{"formula": "tetragonal Nb3Ge2", "sg": "P4/mbm", "xc": "r²SCAN", "bulk elastic modulus [GPa]": 187}
{"formula": "tetragonal K2MgSnTe4", "sg": "I-42m", "xc": "r2SCAN+rVV10", "V/N [Å^3/atom]": 33.7}
{"formula": "monoclinic Sr4Cu2O7", "sg": "P21/c", "case": "(100) slab", "xc": "r2SCAN+U", "E_vac − E_VBM [eV]": 3.70}
{"formula": "orthorhombic Cs4As3", "sg": "Cmcm", "xc": "r2SCAN+rVV10", "magnetic moment per atom [μ_B/atom]": 0.00}
{"formula": "zinc-blende GaN", "sg": "F-43m", "xc": "G0W0 from r2SCAN, with spin-orbit coupling where it matters, averaged at 300 K, over all directions", "avg. mh* at the G0W0 level [m₀]": 0.936, "measured": "GaN (wurtzite, P63mc): hole mass 0.8 m_e (approximate)"}
{"formula": "ottemannite Sn2S3", "case": "temperature: 300, bands: hse06, carriers: electrons, doping: 19", "xc": "AMSET without the carriers' screening of phonons (r2SCAN's bands fitted to HSE06's, with spin-orbit coupling)", "electron mobility at 300 K (AMSET) [cm2/V·s]": 34, "AMSET electron mobility along the second-best axis at 300 K [cm2/V·s]": 36, "polar optical phonon (POP) fraction of intrinsic electron scattering at 300 K [%]": 94, "1/τ_POP (electrons, pure crystal, 300 K) [per ps]": 88.6, "electron drift mobility μ computed using AMSET at a carrier density of 10¹⁹ cm⁻³ and 300 K [cm2/V·s]": 28, "σ (AMSET, ne = 10¹⁹ cm⁻³, T = 300 K) [S/cm]": 45}
{"formula": "monoclinic ThB4O8", "sg": "C2/c", "xc": "HSE", "maximum directional lattice thermal conductivity κ_lat at T = 300 K (BTE with HSE06 force constants) [W/(m·K)]": 12.31, "relative increase in HSE06 κph at T = 300 K with all elements monoisotopic [%]": 1.25}
{"formula": "monoclinic Hg3SeS2", "sg": "Cc", "xc": "HSE", "calculated direct gap Eg^dir [eV]": 0.14}
{"formula": "Sc2CuGa3", "sg": "Pmm2", "xc": "r²SCAN", "principal plasma energy ratio ħω_p,mid/ħω_p,max": 0.74, "solar absorptance of a flat surface [%]": 45, "light transmittance τv of a layer of thickness 200 nm under daylight illumination [%]": 0.00, "LSPR quality factor −ε′/ε″ (λ = 555 nm)": 0.00, "reflectance at 555 nm [%]": 50, "ΔR between polarizations at 555 nm [points]": 8}
{"formula": "Sc2HfN3", "sg": "P-3m1", "xc": "Eliashberg theory (on r2SCAN's linear response, with PBEsol's spin-orbit correction)", "electron–phonon coupling constant times mean square phonon energy (r2SCAN, including any spin–orbit correction) [meV²]": 861, "ωln [meV]": 40.7}
{"formula": "MnPdO4", "sg": "P21/c", "xc": "r²SCAN", "magnetic moment per atom [μ_B/atom]": 0.00}
{"formula": "FeVO4·H2O", "sg": "P-1", "xc": "r2SCAN+U", "calculated density [g/cm3]": 3.28, "signed distance to the hull of all other phases (positive above) [meV atom⁻¹]": -6, "measured": "density 3.28 g/cm³ (schubnelite)"}
{"formula": "wurtzite-derived ZnTiN2", "xc": "HSE06+D3", "magnetic moment per atom [μ_B/atom]": 0.00}
{"formula": "hexagonal ScGaO3", "sg": "P63cm", "xc": "HSE", "calculated direct gap Eg^dir [eV]": 5.16}
{"formula": "tetragonal MgSb", "sg": "P4/nmm", "xc": "r²SCAN", "V/N [Å^3/atom]": 25.6}
{"formula": "orthorhombic BaBe2(BO3)2", "sg": "Fddd", "xc": "r²SCAN", "magnetic moment per atom [μ_B/atom]": 0.00}
{"formula": "monoclinic Rb3FeO3", "sg": "C2/m", "xc": "r²SCAN", "remark": "without scattering by spins", "aa component of the lattice thermal conductivity tensor at 300 K (BTE with r2SCAN force constants) [W/(m·K)]": 1.10, "b-axis κl at T = 300 K obtained by solving the BTE with the r²SCAN functional [W/(m·K)]": 0.72, "c-axis phonon thermal conductivity κph at T = 300 K (Boltzmann transport equation, r²SCAN meta-GGA) [W/(m·K)]": 0.92, "average LTC at 300 K excluding isotope scattering, from r2SCAN Boltzmann transport calculations [W/(m·K)]": 0.93, "r2SCAN Boltzmann-transport lattice thermal conductivity κl along the best-conducting direction at 300 K [W/(m·K)]": 1.15}
{"formula": "Bi3SbTe6", "sg": "P21/m", "xc": "r²SCAN", "bulk elastic modulus [GPa]": 20}
{"formula": "tetragonal HgThV2O8", "sg": "I-4m2", "xc": "HSE", "calculated band gap [eV]": 4.12}
{"formula": "monoclinic Mg2HgTe3", "sg": "Cc", "case": "wavelength: 355, thickness: 2000, diameter: 80, bias: 5, gap: HSE06, bands: semilocal, electron mobility: 380", "xc": "a photodiode's simulation (drift-diffusion from r2SCAN and HSE06, with an input set by hand)", "remark": "with an input set by hand", "bandwidth (BW) as a photodiode [GHz]": 8.94, "QE (λ = 355 nm) [%]": 100, "bandwidth × quantum efficiency [GHz]": 8.94, "saturation photocurrent per unit area [A/cm²]": 638.6}
{"formula": "tetragonal Ba2Ta5O9", "sg": "P4/mmm", "xc": "the Boltzmann equation for a metal (on r2SCAN's electron-phonon coupling, with PBEsol's spin-orbit correction)", "r2SCAN electron mean free path at 300 K, including any spin-orbit correction [nm]": 13.8, "phonon-limited electrical resistivity at 300 K [μΩ-cm]": 24.14, "line resistivity at 8 nm linewidth and 300 K (square cross-section, r2SCAN with any spin-orbit coupling correction) [μΩ-cm]": 38.9, "electron transport relaxation time τtr at 300 K (Drude model, r2SCAN, incl. any SOC correction) [fs]": 20.8, "ratio of worst-direction to best-direction resistivity in r2SCAN, after any SOC correction": 11.55, "phonon-limited resistivity at 300 K along the most conductive direction (r2SCAN, with any spin-orbit correction) [μΩ-cm]": 16.79}
{"formula": "LaZnPO", "sg": "R-3m", "xc": "HSE", "calculated band gap [eV]": 1.99, "measured": "LaZnPO (phase not stated): optical gap 1.7 eV (direct allowed; weak absorption tail below 3 eV, assigned with bulk data and calculations, optical absorption)"}
{"formula": "tetragonal Hg2SnSiAs4", "sg": "I-4", "xc": "r²SCAN", "light transmittance τv of a layer of thickness 10 nm under daylight illumination [%]": 33, "LSPR quality factor −ε′/ε″ (λ = 800 nm)": 0.00, "reflectance at 800 nm [%]": 49, "ΔR between polarizations at 800 nm [points]": 1}
{"formula": "K5NbO5", "sg": "Pbcm", "xc": "HSE", "calculated band gap [eV]": 2.85}
{"formula": "orthorhombic HfTe5", "sg": "Cmcm", "xc": "r2SCAN+D4", "V/N [Å^3/atom]": 34.1, "measured": "volume 32.95 Å³/atom (diffraction)"}
{"formula": "hexagonal Ni6Si2B", "sg": "P-62m", "case": "gap: HSE06, wavelength: 193, period: 100, width: 30, height: 150", "xc": "Meep, on PBEsol", "wire-grid polarizer extinction ratio at 193 nm [dB]": 24.6, "transmission of the wire grid at 193 nm [%]": 31}
{"formula": "tetragonal KAg2SbS4", "sg": "I-42m", "case": "(001) slab", "xc": "r2SCAN+rVV10", "E_vac − E_VBM [eV]": 5.40}
{"formula": "hexagonal Ba2Zn2Sb2O", "sg": "P63/mmc", "xc": "r²SCAN", "V/N [Å^3/atom]": 26.5}
{"formula": "orthorhombic BaSi6N8", "sg": "Imm2", "xc": "r²SCAN", "κ-weighted median phonon MFP (r2SCAN, BTE, 300 K) [nm]": 35.8, "four-phonon contribution to the total scattering rate of heat-carrying phonons at 300 K (BTE, r2SCAN) [%]": 6.8}
{"formula": "rhombohedral Ti3Co4Zn", "sg": "R-3m", "xc": "r²SCAN", "rigidity modulus [GPa]": 93, "Young's modulus E [GPa]": 235}
{"formula": "CuGeAsS", "sg": "R3m", "xc": "r²SCAN", "V/N [Å^3/atom]": 20.1}
{"formula": "tetragonal La4Bi3Te", "sg": "I4/mmm", "case": "(100) slab", "xc": "GGA-PBEsol", "surface energy per unit area [J/m2]": 0.52}